First-principles data

Within DFT-r2SCAN, Mg₇Ti₉N₁₆ (magnesium titanium nitride) (R3̄m) is found to have a K_0 of 229 GPa.
Cs₅Tl₃Ni₈Cr₁₂O₄₈ (R3) was studied in r2SCAN+U, where its K_0 equals 55 GPa.
Li₂MgNiO₄ (lithium magnesium nickel oxide) (P2/c) was studied in DFT-r2SCAN, where its K_0 equals 130 GPa.
Within DFT-r2SCAN, LiZnTiVN4 (Pc) is found to have a K_0 of 137 GPa.
Within DFT-r2SCAN, Hf2TiPt3Zn3 (Cmcm) is found to have a K_0 of 171 GPa.
Within DFT-r2SCAN, grossular (Ca₃Al₂Si₃O₁₂) is found to have a K_0 of 171 GPa. When Ca3Al2Si3O12 (Ia-3d) is measured, the bulk modulus is 168.4 GPa (cubic garnet, single crystal, Brillouin spectroscopy).
PbIn₂S₄ (lead indium sulfide) (Pnma) was studied in r2SCAN+rVV10, where its K_0 equals 69 GPa.
Within r2SCAN+rVV10, InSbSe₃ (Pnma) is found to have a K_0 of 30 GPa.
Within r2SCAN+U, cuprous chromite (P6₃/mmc) is found to have a K_0 of 170 GPa. In experiments on CuCrO2 (R-3m), the bulk modulus is 156.7 GPa (powder, high-pressure X-ray diffraction).
Within DFT-r2SCAN, Na2PdAu3 (R-3m) is found to have a K_0 of 86 GPa.
Within r2SCAN+rVV10, digallium pentatelluride (P4/mcc) is found to have a K_0 of 23 GPa.
Within r2SCAN+U, Sr₇Mn₄O₁₅ (strontium manganese oxide) (I4/mmm) is found to have a K_0 of 145 GPa.
LiLuPt₃Be₁₃ intermetallic (Imm2) was studied in DFT-r2SCAN, where its K_0 equals 149 GPa.
Be₂GeO₄ (I4̄2d) was studied in DFT-r2SCAN, where its K_0 equals 186 GPa.
Within DFT-r2SCAN, Co₃Ni₁₂Ga intermetallic (Im3̄m) is found to have a K_0 of 213 GPa.
LaAsO (I4₁/amd) was studied in DFT-r2SCAN, where its K_0 equals 74 GPa.